Q: What does PBEsol give for Ba3Ru2S7 (space group C2/m) (at p = 1 GPa)?
A: The volume is 21.7 Å³/atom.

Q: What does PET-OMat-S+D3(BJ) (machine-learned potential) give for W5S6Se4 (space group Cm)?
A: The volume is 18.6 Å³/atom.

Task: estimate the PET-MAD-S 1.6 (machine-learned potential) result for cubic perovskite CsHgF3 (space group Pm-3m).
Answer: volume 19.3 Å³/atom
In the lab, it shows a volume of 19.09 Å³/atom (diffraction).

Q: What does PET-OMat-S+D3(BJ) (machine-learned potential) give for Cd4HgSe2Te3 (space group Imm2) ((100)-plane biaxial strain: -0.5%)?
A: The volume is 32.1 Å³/atom.

Q: What does CHGNet 0.3.0 (machine-learned potential) give for Ba3Au2 (space group R-3) ((0001)-plane biaxial strain: +2%)?
A: The volume is 40.2 Å³/atom.

Task: estimate the PBEsol result for Ag2CuSn (space group Pmn2_1) ((001)-plane biaxial strain: -1%).
Answer: volume 16.7 Å³/atom

Q: What does SevenNet-0 (machine-learned potential) give for Ni2GeSi (space group P21/m) (+1% uniaxial strain along [010])?
A: The volume is 12.9 Å³/atom.

Task: estimate the PBE result for Sn3Ge7 (space group R3m) ((0001)-plane biaxial strain: +0.75%).
Answer: volume 27.9 Å³/atom

Task: estimate the PBE result for Zn2ZrTiO6 (space group C2/m) ((001)-plane biaxial strain: +1%).
Answer: volume 13.0 Å³/atom

Q: What does PBEsol give for InSc2N3 (space group P-3m1)?
A: The volume is 11.7 Å³/atom.

Task: estimate the PBE result for cubic barium titanate.
Answer: volume 13.1 Å³/atom
As measured, it has a volume of 13.14 Å³/atom (298 K, diffraction).

Q: What does r²SCAN give for zinc-blende CdS (space group F-43m)?
A: The volume is 25.3 Å³/atom.
Experimentally, CdS (F-43m) has a volume of 24.81 Å³/atom (diffraction).

Task: estimate the SevenNet-0 (machine-learned potential) result for Mn2SSe (space group P3m1) (remark: not the ground state).
Answer: volume 24.4 Å³/atom

Q: What does vdW-DF-cx give for Sr2BiTaO6 (space group R-3)?
A: The volume is 14.9 Å³/atom.

Task: estimate the r2SCAN+D3(BJ) result for NaGaS2 (space group P-6m2).
Answer: volume 24.3 Å³/atom

Task: estimate the PET-MAD-S 1.6 (machine-learned potential) result for magnesium sulfide (space group P6_3mc) ((0001)-plane biaxial strain: +1.5%).
Answer: volume 23.1 Å³/atom
As measured, unstrained MgS (Fm-3m) has a volume of 17.61 Å³/atom (diffraction).